{"compound": "B3N2As", "space_group": "P3m1, trigonal", "system": "at 6 GPa", "method": "r²SCAN", "lattice constant a [Å]": 2.822, "lattice constant c [Å]": 7.049, "calculated density [g cm⁻³]": 4.622, "mean distance to the closest neighbouring atom [Å]": 1.624, "minimum first-shell coordination distance d_min of As [Å]": 1.880, "largest As–ligand distance in the first coordination shell [Å]": 2.049}
{"compound": "Ba2HfPdO6", "space_group": "Fm-3m, cubic", "method": "TPSSh", "calculated energy band gap [eV]": 2.25}
{"compound": "VHfCN", "space_group": "P4/nmm, tetragonal", "method": "PBEsol+DMFT", "largest long-lived d-shell local moment in the paramagnetic state [Bohr magnetons]": 0.216, "maximum short-time (τ = 0) d-shell moment [Bohr magnetons]": 1.777, "quasi-particle mass in units of the bare band mass": 1.247}
{"compound": "B27 TiSi", "system": "+1.6% biaxial strain in the (100) plane", "method": "HSE", "atomic volume [Å³/atom]": 14.8}
{"compound": "In5P4Sb", "space_group": "Cm, monoclinic", "system": "+1% uniaxial strain along [100]", "method": "HSE", "atomic volume [Å³/atom]": 27.5}
{"compound": "InGaAl3Sb5", "space_group": "Imm2", "method": "GGA-PBEsol", "B_0 [GPa]": 51}
{"compound": "Cs2SrCl4", "space_group": "I4/mmm, tetragonal", "method": "HLE16", "effective mass of electrons [mₑ]": 0.71}
{"compound": "Cs2ZrF6", "space_group": "P-3m1, trigonal", "method": "revPBE0+SOC", "atomic volume [Å³/atom]": 22.1, "experiment": "volume 19.81 Å³/atom (diffraction)"}
{"compound": "GaAl2B2P5", "space_group": "Imm2, orthorhombic", "method": "PET-OMAD-S (machine-learned potential)", "B_0 [GPa]": 107}
{"compound": "Rb2PdF2Br2", "space_group": "Pmm2, orthorhombic", "method": "r²SCAN", "formation enthalpy [eV per atom]": -1.90}
{"compound": "half-Heusler MgCuSb", "method": "PET-OMAD-S (machine-learned potential)", "G_H [GPa]": 36.74, "Young's modulus (Voigt–Reuss–Hill average) [GPa]": 93.47, "c11 [GPa]": 104.9, "c12 [GPa]": 50.00, "c44 [GPa]": 44.66, "largest normal-mode wavenumber at the simulation cell's Brillouin-zone center [1/cm]": 234.9}
{"compound": "1T-NbSe2", "space_group": "P-3m1, trigonal", "system": "-0.75% uniaxial strain along [1-100]", "method": "HSE06+D3(BJ)", "density of states within about 0.2 eV of the Fermi energy [states/eV per atom]": 0.412, "⟨v_F⟩ [10⁵ m/s]": 6.580, "elastic strain energy [meV atom⁻¹]": 0.585, "applied uniaxial stress (σ > 0 for tension) [GPa]": -1.175}